{"formula": "HfTe2 (hafnium(IV) telluride)", "sg": "P63mc", "xc": "rev-vdW-DF2", "volume [Å³/atom]": 30.4}
{"formula": "Cu2ZnGeS4", "sg": "Pmn21", "case": "at 12 GPa", "xc": "SevenNet-0 (machine-learned potential)", "volume [Å³/atom]": 16.8}
{"formula": "Na2ThF6", "sg": "Immm", "xc": "DFT-PBEsol", "volume [Å³/atom]": 14.4}
{"formula": "NaSrSbCl6", "sg": "P312", "xc": "BLYP", "volume [Å³/atom]": 30.8}
{"formula": "SiCl3", "sg": "R-3", "xc": "rev-vdW-DF2", "volume [Å³/atom]": 28.4}
{"formula": "ZrSiC2", "sg": "P3m1", "case": "-0.75% isotropic strain within the (0001) plane", "xc": "DFT-r2SCAN", "volume [Å³/atom]": 13.3}
{"formula": "Cu2ZnCdGa2S6", "sg": "P1", "case": "-1.2% biaxial strain in the (001) plane", "xc": "DFT-r2SCAN", "volume [Å³/atom]": 19.5}
{"formula": "C13H10P4O5", "sg": "C2", "xc": "rVV10", "volume [Å³/atom]": 12.0}
{"formula": "Co7Pt", "sg": "Fm-3m", "case": "+1% isotropic strain within the (001) plane", "xc": "DFT-r2SCAN", "volume [Å³/atom]": 11.7}
{"formula": "Ga2In2As3Sb", "sg": "P3m1", "xc": "DFT-r2SCAN", "volume [Å³/atom]": 27.2}
{"formula": "ScHfIrCo", "sg": "F-43m", "case": "-1% isotropic strain within the (110) plane", "xc": "DFT-PBEsol", "volume [Å³/atom]": 15.7}
{"formula": "Ga4AlAsN6", "sg": "R3", "xc": "DFT-r2SCAN", "volume [Å³/atom]": 11.8}
{"formula": "AgInSe2 (AISe)", "sg": "P42/m", "case": "ε_[100] = -1%, uniaxial", "xc": "DFT-r2SCAN", "volume [Å³/atom]": 33.4, "lab value": "unstrained AgInSe2 (I-42d): volume 27.00 Å³/atom (diffraction)"}
{"formula": "HfS2 (hafnium(IV) sulfide)", "sg": "R-3m", "xc": "r2SCAN+rVV10", "volume [Å³/atom]": 22.5}
{"formula": "BaPbRhGe2", "sg": "I4mm", "xc": "optB88-vdW", "volume [Å³/atom]": 24.8}
{"formula": "Ga2PAs", "sg": "R-3m", "xc": "SCAN+rVV10", "volume [Å³/atom]": 21.5}
{"formula": "CaSb", "sg": "P63/mmc", "xc": "PET-OMat-S (machine-learned potential)", "volume [Å³/atom]": 32.9}
{"formula": "RhCu7", "sg": "Fm-3m", "xc": "DFT-r2SCAN", "volume [Å³/atom]": 12.0}
{"formula": "Cd6TiO8", "sg": "Fm-3m", "xc": "DFT-PBEsol", "volume [Å³/atom]": 13.4}
{"formula": "CdHg2S2Se", "sg": "R3m", "case": "-0.75% biaxial strain in the (0001) plane", "xc": "GAM", "volume [Å³/atom]": 29.0}
{"formula": "Sc4C2SbAs", "sg": "P-6m2", "case": "-0.5% isotropic strain within the (11-20) plane", "xc": "DFT-r2SCAN", "volume [Å³/atom]": 17.2}
{"formula": "C12H28NiP2Se4", "sg": "P21/c", "case": "under an applied pressure of 3 GPa", "xc": "rVV10", "volume [Å³/atom]": 9.1, "lab value": "C12H28NiP2Se4 (P21/c) at ambient pressure: volume 10.85 Å³/atom (100 K, diffraction)"}
{"formula": "Sr3Cu2Fe2O5S2", "sg": "I4/mmm", "case": "+2% isotropic strain within the (001) plane", "xc": "DFT-PBEsol", "volume [Å³/atom]": 14.0}
{"formula": "SbGaS3", "sg": "R3m", "xc": "HSE06+D3", "volume [Å³/atom]": 21.5}